sodium titanium chloride (Na₂Ti₃Cl₈) (#160), neutral point defect V_Na (site 1 of 2), 26-atom cell / DFT (PBEsol) / largest spin moment on one atom 0.139 μB
ramsdellite manganese dioxide, (001) surface, 9.2 Å film / DFT (PBE) (remark: not the ground state) / largest spin moment on one atom 2.403 μB
ordered Ta₁.₅Nb₀.₅O₅ (#38), neutral point defect V_Ta (site 1 of 3), 28-atom cell / DFT (PBE) (remark: doubtful) / largest spin moment on one atom 0.592 μB
CrPS4 (C2/m) / DFT-LDA / largest spin moment on one atom 2.597 μB; vs expt.: ordered moment 2.8 μB (for Cr, give or take 0.1, at 3 K, by neutron diffraction, on a powder)
Na14Mn2O9 (P-3) / r2SCAN meta-GGA / largest spin moment on one atom 4.334 μB
rhenium silver chloride (ReAg₂Cl₆) (#148), isolated sheet, 2 layers / SCAN / largest spin moment on one atom 2.382 μB
Ga4AlAs5 (R3m), neutral As vacancy (site 4 of 5), 40-atom cell / r²SCAN+D3(BJ) / largest spin moment on one atom 0.074 μB
lithium chromium oxide (LiCr₃O₈) (#58) / r²SCAN+rVV10 (remark: not the ground state) / largest spin moment on one atom 2.299 μB
manganese hafnium oxide (MnHfO₃) (#161) / r2SCAN meta-GGA / largest spin moment on one atom 3.982 μB
Ti-Mn-Os compound Ti₂MnOs (#225) / DFT (PBE) / largest spin moment on one atom 0.814 μB
indium aluminum phosphide (InAl₆P₇) (#8), neutral point defect V_Al (site 3 of 6), 42-atom cell / DFT (PBE) / largest spin moment on one atom 0.552 μB
wurtzite ZnO (P63mc), N substituting for O, 5.56% N / PBE+D3 / largest spin moment on one atom 0.128 μB
FeTaO₄ (iron(III) tantalate) (#14) / WC / largest spin moment on one atom 3.896 μB; vs expt.: FeTaO4 (P42/mnm): ordered moment 2.96 μB (for Fe, 77 K)
Cl₄Cr₃InO₄ (#42), isolated sheet, 1 layer / PBE+U / largest spin moment on one atom 2.957 μB
ordered Sc₀.₄In₀.₂Al₀.₄N (#160), neutral point defect V_In, 40-atom cell / DFT (PBEsol) / largest spin moment on one atom 0.159 μB
ordered SnS₁.₇₅Se₀.₂₅ (#6), point defect N_S (site 7 of 7), 1 in 14 / PBE+D3(BJ) / largest spin moment on one atom 0.492 μB
Na₃SbO₄ (sodium orthoantimonate) (#13), point defect N_O (5-fold site), 6.25% N / r2SCAN meta-GGA (remark: doubtful) / largest spin moment on one atom 0.595 μB
GeN₄Si₂ (#11), neutral point defect Nᵢ, 28-atom cell / DFT (PBEsol) (remark: doubtful) / largest spin moment on one atom 0.292 μB
HgCr₂S₄ (mercury chromium sulfide) (#141) / DFT (PBEsol) / largest spin moment on one atom 2.658 μB; vs expt.: HgCr2S4 (Fd-3m): ordered moment 2.7 μB (for Cr, give or take 0.1, at 1.5 K, by neutron diffraction, on a powder)
titanium vanadium oxide (TiVO₄) (#8) / r²SCAN+rVV10 / largest spin moment on one atom 1.027 μB
sodium manganese chloride (Na₂MnCl₄) (#55), (010) surface, 12.0 Å film / revPBE / largest spin moment on one atom 4.658 μB
vanadium tin oxide (VSnO₄) (#65) / r²SCAN+rVV10 / largest spin moment on one atom 1.019 μB
In2Ga2P3As (Cmm2), neutral In vacancy, 32-atom cell / DFT (PBE) / largest spin moment on one atom 0.131 μB
O₆PrSbSr₂ (#225) / DFT (PBEsol) / largest spin moment on one atom 1.784 μB
niobium vanadium tin oxide (NbVSn₂O₈) (#71) / HSEsol / largest spin moment on one atom 1.844 μB
RbNiCl3 (P63/mmc) / LDA (VWN)+U (remark: not the ground state) / largest spin moment on one atom 1.615 μB; vs expt.: ordered moment 1.5 μB (hexagonal, for Ni, 4.2 K)
MnO (manganese monoxide) (#166) / r2SCAN meta-GGA / largest spin moment on one atom 4.445 μB; vs expt.: ordered moment 4.7 μB (NaCl type, rhombohedrally distorted, for Mn)
ordered Cd₀.₄Zn₀.₆Te (#119), point defect I_Te (site 2 of 3), 20% I / LAK / largest spin moment on one atom 0.216 μB
NiCrO4 (Cmcm) / DFT (PBEsol) / largest spin moment on one atom 1.388 μB
ordered HfGe₀.₅Si₀.₅O₄ (#119), point defect Ta_Ge, 1 in 4 / DFT (PBEsol) (remark: doubtful) / largest spin moment on one atom 0.214 μB
GeSi5N8 (Pm), In substituting for Si (site 4 of 5), 1 in 10 / HSE06 hybrid DFT (remark: doubtful) / largest spin moment on one atom 0.262 μB
CrTaO₄ (chromium tantalate) (#109) / r2SCAN meta-GGA / largest spin moment on one atom 2.837 μB